First-principles data

| compound | space group | system | functional | remark | result | experiment |
|---|---|---|---|---|---|---|
| rock-salt CaS | Fm-3m | - | DFT (LDA) | - | optical dielectric constant 5.40 | - |
| wurtzite GaN | P63mc | on the r2SCAN structure | G0W0@r2SCAN | - | calculated band gap 3.5 eV | band gap 3.4 eV (bulk) |
| CsGdCdSe3 | Cmcm | - | DFT-PBEsol | - | lattice parameter a 4.254 Å; lattice parameter b 15.827 Å; unit cell dimension c 11.039 Å | a = 4.278, b = 15.832, c = 11.155 Å (153 K, diffraction, on the paper's own axes) |
| AlB2-type TaB2 | P6/mmm | - | r2SCAN, Reuss's bound at 300 K | - | bulk modulus B_0 302 GPa | bulk modulus 336.3 GPa (AlB2-type hexagonal, powder, equation of state from high-pressure X-ray diffraction) |
| D022 TaPd3 | I4/mmm, No. 139 | - | DFT (r2SCAN) | - | lattice parameter a 3.902 Å; unit cell dimension c 8.021 Å | a = 3.89 Å (TiAl3 type (DO22)) |
| scheelite lithium gadolinium fluoride | - | - | rVV10 | - | μ_spin(Gd) 6.82 μ_B | - |
| LiYF4 | I41/a | - | hybrid DFT (HSE06) | without LO-TO splitting | ω_max(Γ) 449 cm^-1 | highest zone-centre phonon 447 cm⁻¹ (Raman) |
| Br5 Pb2 Rb1 | I4/mcm, No. 140 | - | AM05 | - | mean atomic volume 34 Å³ per atom | volume 32.05 Å³/atom (diffraction) |
| jacobsite (manganese ferrite) | - | - | hybrid DFT (HSE06) | of the electrons alone, at long wavelengths | refr. index 2.30; linear birefringence 0.000 | refractive index 2.3 (jacobsite, at 589 nm) |
| 3C-silicon carbide | F-43m, No. 216 | - | B3LYP | - | C33 411 GPa; C44 257 GPa; C66 257 GPa | C44 251 GPa (3C, Brillouin spectroscopy) |
| alpha-lithium iridate | C2/m, No. 12 | - | PBE+D3 | without LO-TO splitting | ω_max(Γ) 618 cm^-1 | highest zone-centre phonon 640 cm⁻¹ (powder, micro-Raman) |
| orthorhombic palladium diselenide | Pbca, No. 61 | - | MS2 | without LO-TO splitting | ω_max(Γ) 270 cm^-1 | highest zone-centre phonon 271.5 cm⁻¹ (orthorhombic puckered pentagonal layered, 300 K, Raman) |
| Cd1 Cs1 Te3 Tm1 | Cmcm, No. 63 | structure relaxed with r2SCAN+rVV10 | hybrid DFT (HSE06) | 4f levels left out | calculated band gap 2.2 eV | band gap 2.01 eV (orthorhombic) |
| pyrite-type cobalt diselenide | - | - | OFR2 | - | net spin moment 0.3 μB per atom | - |
| epsilon-cobalt monosilicide | - | - | LAK | in its own antiferromagnetic order | net spin moment 0.0 μB per atom | - |
| KOs2O6 | Fd-3m | - | vdW-DF-cx | - | heat of formation -1.3 eV/atom | - |
| Al3 Ce1 Ni2 | P6/mmm, No. 191 | - | revPBE+D3 | - | net spin moment 0.0 μB per atom | - |
| Fe1 La4 S10 Sb2 | Pbcm, No. 57 | - | r2SCAN+rVV10 | - | atomization energy per atom 5.10 eV/atom | - |
| RhSi (rhodium silicide) | P21/c, No. 14 | - | PET-OMat (a learned potential that was trained on PBE), at its own relaxed structure and not DFT's | - | heat of formation -0.8 eV/atom | RhSi (P213): formation enthalpy -122.17 kJ/mol |
| blue bronze K3Mo10O30 | - | - | PBE+U | - | lattice parameter a 19.201 Å; lattice parameter b 7.605 Å; unit cell dimension c 10.322 Å; unit-cell angle β 120.42 ° | - |
| YAB (YAB) | - | - | DFT (r2SCAN) | - | bulk modulus B_0 206 GPa | - |
| MnWO4 (manganese tungstate) | P2/c, No. 13 | - | revTPSS | - | calculated min. direct gap 1.43 eV | - |
| rock-salt potassium chloride | - | - | r2SCANh | - | optical dielectric constant 2.22 | electronic permittivity 2.13 (NaCl structure, square of refractive index) |
| Zr2InC MAX phase | - | - | optB88-vdW | - | bulk modulus B_0 121 GPa | bulk modulus 127 GPa (MAX phase) |
| Bi3 Cl1 O4 | C2/c, No. 15 | - | r2SCAN0 | - | heat of formation -1.3 eV/atom | - |
| alpha-strontium phosphate | - | - | DFT-PBEsol | - | C33 198 GPa; C44 45.0 GPa; C66 44.3 GPa | - |
| CoB (cobalt monoboride) | Pnma, No. 62 | - | DFT (LDA) | - | mean atomic volume 7 Å³ per atom | volume 7.86 Å³/atom (diffraction) |
| Cs2SnI6 (cesium tin(IV) iodide) | Fm-3m, No. 225 | structure relaxed with r2SCAN+rVV10 | G0W0@r2SCAN | - | calculated min. direct gap 1.66 eV | - |
| H4B2O4 (tetrahydroxydiboron) | P21/c, No. 14 | - | PET-MAD (a learned potential that was trained on r2SCAN), at its own relaxed structure and not DFT's | - | mean atomic volume 9 Å³ per atom | volume 8.98 Å³/atom (273 K, diffraction) |
| CdSb (cadmium antimonide) | Pbca, No. 61 | - | rev-vdW-DF2 | - | aggregate shear modulus 17.8 GPa; E_iso 46.9 GPa; polycrystalline Poisson's ratio ν 0.315; C11 60.7 GPa; C12 32.7 GPa; C13 27.7 GPa | - |
| rhombohedral boron carbide | R-3m, No. 166 | - | r2SCAN0 | - | calculated band gap 3.4 eV | band gap 2.09 eV (boron carbide, exact stoichiometry not stated; later revised value) |
| O20 P5 Rb3 Ti3 | Pca21, No. 29 | - | vdW-DF-cx | - | calculated min. direct gap 2.78 eV | band gap 3.54 eV (orthorhombic, UV-Vis diffuse reflectance) |